Computed values

According to DFT (PBE), barium titanium tin oxide (Ba$_2$TiSnO$_6$) (P4/mmm, tetragonal) has an elastic constant C33 of 267.5 GPa and an elastic constant C44 of 101.6 GPa.

According to rVV10, GeCr$_2$SiTe$_6$ (R3, rhombohedral) has an elastic constant C33 of 32.27 GPa, an elastic constant C44 of 9.07 GPa, a largest spin moment on one atom of 2.998 μB and a Poisson's ratio (Hill average) of 0.269.

At the PBE+D3(BJ) level, ScSbSe$_2$Te (R3m, rhombohedral) shows an elastic constant C33 of 60.71 GPa and an elastic constant C44 of 28.43 GPa.

At the r2SCAN meta-GGA level, thorium aluminum hydride (Th$_2$AlH$_4$) (I4/mcm, tetragonal) shows an elastic constant C33 of 218.2 GPa, an elastic constant C44 of 67.40 GPa, a Poisson's ratio (Hill average) of 0.225, a longitudinal speed of sound in a polycrystal of 4.710 km/s, a transverse speed of sound in a polycrystal of 2.804 km/s and an elastic Debye temperature of 387.5 K.

At the DFT (PBEsol) level, InPS$_4$ (I$\bar{4}$, tetragonal) shows an elastic constant C33 of 37.67 GPa, an elastic constant C44 of 20.66 GPa, a Poisson's ratio (Hill average) of 0.283, a longitudinal speed of sound in a polycrystal of 3.742 km/s, a transverse speed of sound in a polycrystal of 2.057 km/s and an elastic Debye temperature of 239.3 K. As measured, InPS4 (I-4) has a C33 of 40.56 GPa (Brillouin scattering) and a C44 of 22.8 GPa (Brillouin scattering).

At the DFT-LDA level, ScGaO3 (R-3) shows an elastic constant C33 of 308.1 GPa, an elastic constant C44 of 90.97 GPa, a Poisson's ratio (Hill average) of 0.323, a longitudinal speed of sound in a polycrystal of 7.970 km/s, a transverse speed of sound in a polycrystal of 4.074 km/s and an elastic Debye temperature of 624.8 K.

At the DFT-LDA level, WSSe (R3m, rhombohedral) shows an elastic constant C33 of 61.69 GPa, an elastic constant C44 of 26.79 GPa and a Poisson's ratio (Hill average) of 0.199.

At the DFT (PBE) level, D023 TiAl$_3$ (I4/mmm, tetragonal) shows an elastic constant C33 of 210.6 GPa, an elastic constant C44 of 83.76 GPa, a Poisson's ratio (Hill average) of 0.184, a longitudinal speed of sound in a polycrystal of 8.053 km/s, a transverse speed of sound in a polycrystal of 5.008 km/s and an elastic Debye temperature of 654.5 K.

According to r2SCAN meta-GGA, scandium aluminum nitride (Sc$_2$AlN$_3$) (P$\bar{3}$m1, trigonal) has an elastic constant C33 of 505.1 GPa, an elastic constant C44 of 149.6 GPa, a Poisson's ratio (Hill average) of 0.217, a longitudinal speed of sound in a polycrystal of 10.19 km/s, a transverse speed of sound in a polycrystal of 6.127 km/s and an elastic Debye temperature of 924.5 K.

According to DFT-LDA, InGaN2 (P3m1) has an elastic constant C33 of 331.8 GPa, an elastic constant C44 of 62.74 GPa, a Poisson's ratio (Hill average) of 0.303, a Vickers hardness (empirical estimate) of 11.37 GPa, a longitudinal speed of sound in a polycrystal of 6.282 km/s and a transverse speed of sound in a polycrystal of 3.339 km/s.

According to r2SCAN meta-GGA, rutile TiO$_2$ has an elastic constant C33 of 514.7 GPa, an elastic constant C44 of 127.3 GPa and a Poisson's ratio (Hill average) of 0.283. Experimentally, it has a C33 of 484 GPa (rutile, single crystal, 293 K), a C44 of 125 GPa (rutile, single crystal, 293 K) and a Poisson's ratio of 0.278 (rutile).

According to DFT (PBEsol), wurtzite MgO has an elastic constant C33 of 105.4 GPa, an elastic constant C44 of 61.56 GPa, a Poisson's ratio (Hill average) of 0.339, a longitudinal speed of sound in a polycrystal of 7.722 km/s, a transverse speed of sound in a polycrystal of 3.811 km/s and an elastic Debye temperature of 559.0 K. Experimentally, MgO (Fm-3m) has a Debye temperature of 936 K (298 K, from elastic constants). Experimentally, MgO (periclase, Fm-3m) has a Poisson's ratio of 0.182 (298 K, isotropic average from single crystal, ultrasonic interferometry). Experimentally, MgO (rock salt, Fm-3m) has a longitudinal speed of sound of 9.709 km/s (293 K, Hill average of single-crystal constants, resonance) and a transverse speed of sound of 6.014 km/s (300 K, Hill average of single-crystal constants, ultrasonic pulse).

At the DFT (PBE) level, yttrium aluminum oxide (YAlO$_3$) (R32, rhombohedral) shows an elastic constant C33 of 225.1 GPa, an elastic constant C44 of 69.02 GPa, a Poisson's ratio (Hill average) of 0.312, a longitudinal speed of sound in a polycrystal of 7.593 km/s, a transverse speed of sound in a polycrystal of 3.972 km/s and an elastic Debye temperature of 583.8 K. In experiments on YAlO3 (Pnma), the longitudinal speed of sound is 8.127 km/s (isotropic value from measured K). In experiments on YAlO3 (perovskite structure, Pnma), the transverse speed of sound is 4.57 km/s (polycrystal).

According to DFT (PBEsol), gallium aluminum arsenide (GaAl$_2$As$_3$) (P3m1, trigonal) (on the lattice of GaAl2P3) has an elastic constant C33 of 187.4 GPa, an elastic constant C44 of 34.53 GPa, a Poisson's ratio (Hill average) of 0.344, a longitudinal speed of sound in a polycrystal of 5.954 km/s, a transverse speed of sound in a polycrystal of 2.906 km/s and an elastic Debye temperature of 355.9 K.

According to DFT (PBEsol), lithium zinc aluminum fluoride (LiZnAlF$_6$) (P312, trigonal) has an elastic constant C33 of 145.8 GPa, an elastic constant C44 of 51.96 GPa, a transverse speed of sound in a polycrystal of 3.485 km/s and an elastic Debye temperature of 536.1 K.

At the DFT-LDA level, zirconium sulfide (ZrS$_2$) (P$\bar{3}$m1, trigonal) shows an elastic constant C33 of 56.75 GPa, an elastic constant C44 of 16.17 GPa and a Poisson's ratio (Hill average) of 0.217.

At the DFT-LDA level, GeBiSbS$_4$ (R3m, rhombohedral) shows an elastic constant C33 of 61.45 GPa and an elastic constant C44 of 41.28 GPa.

According to PBE+D3(BJ), ReSSe (P-6m2) has an elastic constant C33 of 72.86 GPa and an elastic constant C44 of 25.91 GPa.

At the DFT (PBE) level, hexagonal La$_2$O$_3$ (P$\bar{3}$m1, trigonal) shows an elastic constant C33 of 129.3 GPa, an elastic constant C44 of 56.19 GPa, a Poisson's ratio (Hill average) of 0.354, a longitudinal speed of sound in a polycrystal of 5.005 km/s, a transverse speed of sound in a polycrystal of 2.380 km/s and an elastic Debye temperature of 312.0 K. In experiments on it, the Debye temperature is 433 K.

At the DFT-LDA level, α-GaN shows an elastic constant C33 of 412.6 GPa, an elastic constant C44 of 96.34 GPa, a Poisson's ratio (Hill average) of 0.265, a Vickers hardness (empirical estimate) of 17.11 GPa, a longitudinal speed of sound in a polycrystal of 7.521 km/s and a transverse speed of sound in a polycrystal of 4.252 km/s. When GaN (P63mc) is measured, the C33 is 398 GPa (wurtzite, single crystal, bulk), the C44 is 105 GPa (wurtzite), the Poisson's ratio is 0.18 (single crystal, 298 K), the Knoop hardness is 10.8 GPa (wurtzite, 300 K), the longitudinal speed of sound is 8 km/s (wurtzite) and the transverse speed of sound is 4.44 km/s (from the single-crystal elastic constants).

At the r²SCAN+D3(BJ) level, cadmium zinc telluride (CdZnTe$_2$) (P3m1, trigonal) shows an elastic constant C33 of 91.30 GPa, an elastic constant C44 of 15.09 GPa, a Poisson's ratio (Hill average) of 0.324, a longitudinal speed of sound in a polycrystal of 3.481 km/s, a transverse speed of sound in a polycrystal of 1.774 km/s and an elastic Debye temperature of 188.4 K.

At the rVV10 level, tungsten molybdenum telluride (WMoTe$_4$) (P$\bar{6}$m2, hexagonal) shows an elastic constant C33 of 50.39 GPa, an elastic constant C44 of 16.00 GPa and a Poisson's ratio (Hill average) of 0.225.

At the DFT (PBEsol) level, tantalum zirconium phosphide (TaZr$_2$P$_3$) (I4/mmm, tetragonal) shows an elastic constant C33 of 409.3 GPa, an elastic constant C44 of 47.90 GPa, a Poisson's ratio (Hill average) of 0.275, a longitudinal speed of sound in a polycrystal of 6.120 km/s, a transverse speed of sound in a polycrystal of 3.408 km/s and an elastic Debye temperature of 438.1 K.

At the DFT (PBEsol) level, cadmium mercury telluride (Cd$_4$HgTe$_5$) (I$\bar{4}$, tetragonal) shows an elastic constant C33 of 52.81 GPa and an elastic constant C44 of 19.89 GPa.

At the DFT (PBE) level, Si3CGe2 (P3m1) shows an elastic constant C33 of 231.8 GPa and an elastic constant C44 of 57.60 GPa.

At the PBE+D3(BJ) level, SnSSe (P3m1, trigonal) (on the lattice of ZrSSe) shows an elastic constant C33 of 42.30 GPa and an elastic constant C44 of 12.38 GPa.

At the r2SCAN meta-GGA level, InAl2As2Bi (P3m1) (on the lattice of InAl2As2Sb) shows an elastic constant C33 of 122.5 GPa, an elastic constant C44 of 22.07 GPa, a Poisson's ratio (Hill average) of 0.316, a longitudinal speed of sound in a polycrystal of 4.176 km/s, a transverse speed of sound in a polycrystal of 2.166 km/s and an elastic Debye temperature of 241.6 K.

At the DFT (PBEsol) level, PbSrSn2O6 (P4/mmm) shows an elastic constant C33 of 299.8 GPa, an elastic constant C44 of 81.06 GPa, a Poisson's ratio (Hill average) of 0.263, a longitudinal speed of sound in a polycrystal of 6.010 km/s, a transverse speed of sound in a polycrystal of 3.408 km/s and an elastic Debye temperature of 474.0 K.

At the r2SCAN meta-GGA level, aluminum gallium phosphide (AlGa$_2$P$_3$) (P3m1, trigonal) shows an elastic constant C33 of 184.8 GPa, an elastic constant C44 of 49.15 GPa, a Poisson's ratio (Hill average) of 0.242, a Vickers hardness (empirical estimate) of 8.413 GPa, a longitudinal speed of sound in a polycrystal of 6.804 km/s and a transverse speed of sound in a polycrystal of 3.971 km/s.

According to r2SCAN meta-GGA, YCd4PO4 (P4/mmm) has an elastic constant C33 of 153.2 GPa and an elastic constant C44 of 32.60 GPa.

At the PBE+D4 level, wurtzite GaAs (P6$_3$mc, hexagonal) shows an elastic constant C33 of 156.0 GPa, an elastic constant C44 of 33.74 GPa, a Poisson's ratio (Hill average) of 0.248, a Vickers hardness (empirical estimate) of 6.370 GPa, a longitudinal speed of sound in a polycrystal of 4.880 km/s and a transverse speed of sound in a polycrystal of 2.825 km/s. Experimentally, GaAs (F-43m) has a Poisson's ratio of 0.244 (isotropic average of measured elastic constants), a Knoop hardness of 7.17 GPa (298 K), a longitudinal speed of sound of 5.2 km/s (293 K) and a transverse speed of sound of 3.35 km/s (single crystal, 300 K, piezoelectrically active shear mode).

According to r2SCAN meta-GGA, Mg$_2$GeSiO$_6$ (R3, rhombohedral) has an elastic constant C33 of 340.5 GPa, an elastic constant C44 of 98.98 GPa, a Poisson's ratio (Hill average) of 0.250, a longitudinal speed of sound in a polycrystal of 9.012 km/s, a transverse speed of sound in a polycrystal of 5.205 km/s and an elastic Debye temperature of 820.4 K.